{"formula": "BiSnO2Cl", "sg": "Cmcm", "xc": "r2SCAN+rVV10", "density [g/cm³]": 7.28, "cohesive energy [eV/atom]": 4.05}
{"formula": "scandium oxysulfide", "sg": "P63/mmc", "xc": "r2SCAN+rVV10", "volume [Å³/atom]": 13.4, "measured": "volume 13.43 Å³/atom (diffraction)"}
{"formula": "HgZn2Se3", "sg": "Cc", "case": "(010) slab", "xc": "r2SCAN+rVV10", "surface energy [J/m2]": 0.43}
{"formula": "tetraindium tritelluride", "sg": "Pnnm", "case": "neutral vacancy on the indium sublattice (VIn)", "xc": "r2SCAN+rVV10", "change of the net moment by a vacancy [μB]": 0.00}
{"formula": "C15 HfFe2", "sg": "Fd-3m", "case": "(311) surface", "xc": "r2SCAN", "remark": "on (311), O next to Hf, H to Fe and Hf", "barrier to splitting adsorbed H2O in r2SCAN [eV]": 0.20, "transition-state energy for splitting H2O in r2SCAN [eV]": -0.873}
{"formula": "CaBe15Si16As32", "sg": "I-4", "xc": "r2SCANh", "net moment [μB/atom]": 0.00}
{"formula": "BaGa2Se4", "sg": "Cccm", "case": "(011) surface", "xc": "r2SCAN", "ionization energy [eV]": 6.12}
{"formula": "K2SnTe3", "sg": "P-1", "xc": "HSE06", "calculated band gap [eV]": 1.03}
{"formula": "chalcopyrite copper gallium telluride", "sg": "I-42d", "case": "compare: mixture", "xc": "LDA against the same mixture relaxed again", "energy in LDA above the mixture of its competing phases [meV per atom]": -29}
{"formula": "Mg7Zn16GeS24", "sg": "Pm", "case": "gap: own, wavelength: 589, thickness: 500", "xc": "r2SCAN with independent particles and r2SCANh's gap, at long wavelengths", "long-wave refractive index by independent particles": 2.23, "long-wave birefringence by independent particles": 0.011}
{"formula": "ScF", "sg": "R-3m", "xc": "r2SCAN", "energy of formation [eV/atom]": -1.98}
{"formula": "Mg7BeGa16Si8As32", "sg": "I-42m", "case": "(103) surface", "xc": "r2SCAN", "surface energy [J/m2]": 0.81}
{"formula": "Ca3Fe12CrTi16O48", "sg": "P1", "xc": "r2SCAN+U", "volume [Å³/atom]": 10.5}
{"formula": "Cd31Be8NbTe40", "sg": "P1", "xc": "r2SCAN+rVV10", "remark": "the magnetic order is undecided", "net moment [μB/atom]": 0.04}
{"formula": "CaPb7Zr4Ti4O24", "sg": "Fmm2", "case": "(001) slab", "xc": "r2SCAN", "surface energy [J/m2]": 0.74}
{"formula": "Ag6TcF12", "sg": "R-3", "xc": "r2SCAN", "energy of formation [eV/atom]": -1.59}